DFT results

At the r2SCAN with HSE06 band edges level, substitutional chlorine on the oxygen site (Cl(O)) in hexagonal LiTaO2 [P6_3/mmc] shows an unpaired electron count at charge +1 of 0.00 and an unpaired electron count at charge 0 of 1.

At the r2SCAN+rVV10 level, triclinic AgBiP2S6 [P-1] shows an average volume per atom of 21.9 Å³ per atom. In experiments on it, the volume is 21.67 Å³/atom (293 K, diffraction).